Simulation summary

Formula  Space group  Case  Theory  Remark  Result  lab value
PtPd3  I4/mmm  (100) surface, 3.9 Å film  r²SCAN+SOC  -  E_surf 1.81 J/m^2  -
ordered Ti2Ge0.5Si0.5  No. 124  -  MACE-MPA-0 (machine-learned potential)  -  bulk modulus 150 GPa  -
ordered Cd0.75Zn0.25S0.75Te0.25  No. 6  -  HLE17  -  average electron effective mass 0.20 m₀  -
Mg3Ru2Ga3  P-62m  Pt substituting for Ru, 1 in 6  mBEEF  doubtful: it includes the strain energy of another functional's geometry  substitutional energy -0.88 eV  -
Al3Ag8  No. 12  -  LDA (VWN)  -  density of states N(E) averaged over approximately EF ± 0.4 eV 0.273 states/eV per atom  -
Nb4Ru  C2/m  (110) surface, 12.7 Å film  HSE06  -  computed bandgap energy 0.00 eV  -
Zn8BS9  No. 8  middle pair  LDA  doubtful: it includes the strain energy of another functional's geometry  pair association energy (negative favors association) -0.292 eV  -
ordered Ba0.5Sr2.5SnTe4  No. 38  -  LDA  doubtful: it includes the strain energy of another functional's geometry  ΔHf -1.42 eV/atom  -
SrBi2O6  P63/mcm  (10-11) surface, 8.8 Å film  r²SCAN  -  ionization potential 7.55 eV  -
Al3GaN3Sb  No. 156  2D slab, 1 layer  r²SCAN+rVV10  doubtful  density of states N(E) averaged over approximately EF ± 0.2 eV 0.202 states/eV per atom  -
Sc4TaP4N  Immm  -  r²SCAN  -  mass density 4.980 g/cm³; average nearest-neighbour interatomic distance 2.477 Å; length of lattice vector a 3.533 Å; length of lattice vector b 5.125 Å; unit-cell parameter c 18.36 Å; average distance between N and its 6 nearest neighbours 2.414 Å  -
RuCs4O4  No. 87  -  HSE06  not the ground state  computed maximum bandgap in the neighbourhood of the Fermi energy 1.938 eV; computed HOMO-LUMO energy gap ΔEHL 1.938 eV; largest atomic spin magnetic moment 1.185 μB  -
chalcopyrite ZnSiP2  No. 122  -  HSE06  -  computed maximum bandgap in the neighbourhood of the Fermi energy 2.005 eV; computed HOMO-LUMO energy gap ΔEHL 2.005 eV  band gap = 2.07 eV (experimental pseudodirect gap quoted from Landolt-Börnstein)
In2Ga3PAs4  Cm  -  HSE06  -  computed maximum bandgap in the neighbourhood of the Fermi energy 0.972 eV; computed HOMO-LUMO energy gap ΔEHL 0.972 eV  -
PdNi2  Immm  (100) surface, 5.2 Å film  GGA-PBEsol  -  density of states N(E) averaged over approximately EF ± 0.2 eV 1.969 states/eV per atom; electron spin polarization in an energy window around EF -83.91 %; largest atomic spin magnetic moment 0.821 μB  -
monoclinic Mo2ZrO8  No. 15  -  B3PW91  -  computed bandgap energy 4.65 eV  -
BaSbAs  P3m1  -  r²SCAN  -  length of lattice vector a 4.853 Å; unit-cell parameter c 4.823 Å; mass density 5.639 g/cm³; average nearest-neighbour interatomic distance 3.065 Å; smallest interatomic separation 2.834 Å  -
Co9Se8  No. 139  neutral interstitial Co (Co_i), 34-atom cell, Co-rich  SCAN+rVV10  doubtful: it includes the strain energy of another functional's geometry  energy of formation 0.94 eV  -
Cu2NiCo2  No. 166  -  r²SCAN  -  density of states N(E) averaged over approximately EF ± 0.2 eV 0.751 states/eV per atom; electron spin polarization in an energy window around EF -62.63 %; largest atomic spin magnetic moment 1.922 μB  -
(110)-oriented Al2AgNi surface  No. 123  8.2 Å film  TM  doubtful: it includes the strain energy of another functional's geometry  E_surf 1.64 J/m^2  -
(100)-oriented Cu3Pt4W surface  No. 139  7.8 Å film  r²SCAN  -  E_surf 2.24 J/m^2  -
Cs3GeF7  No. 127  -  HSE06  -  length of lattice vector a 8.517 Å; unit-cell parameter c 6.276 Å  a = 8.402, c = 6.253 Å (diffraction)
SnHgAg2S2Se2  No. 1  -  HSE06  -  ΔHf -0.30 eV/atom  -
FeRh2In  Fm-3m  (110) surface, 8.7 Å film  HSE06  -  workfunction 4.40 eV  -
Ca2SCl2  No. 166  2D slab, 2 layers  sX-LDA  -  computed bandgap energy 4.45 eV  -
Bi2AuPd3Sb6  No. 148  -  OFR2  -  density of states N(E) averaged over approximately EF ± 0.4 eV 0.397 states/eV per atom  -
(010)-oriented YHOSe surface  No. 11  17.8 Å film  r²SCAN  -  ionization potential 4.97 eV  -
ordered AgAl0.5Ga0.5ClBr3  No. 1  -  GGA-PBEsol  -  average electron effective mass 0.44 m₀  -
MgPb4Te2SSe2  No. 107  -  r²SCAN  -  E_mix (ref. Pb4MgS3Se2 and Pb4MgTe3Se2, both I4mm) 33.77 meV/atom  -
(010)-oriented TiSrO3 surface  No. 11  7.7 Å film  TM  -  ionization potential 5.22 eV  TiSrO3 (cubic perovskite, Pm-3m): ionisation energy = 7.5 eV ((001) face, photoelectron spectroscopy)
Mg3SrBa2O6  No. 5  -  r²SCAN  -  Debye temperature derived from elastic moduli 403.9 K  -
Ti3SiO  No. 63  -  r²SCAN  -  density of states N(E) averaged over approximately EF ± 0.4 eV 0.464 states/eV per atom  -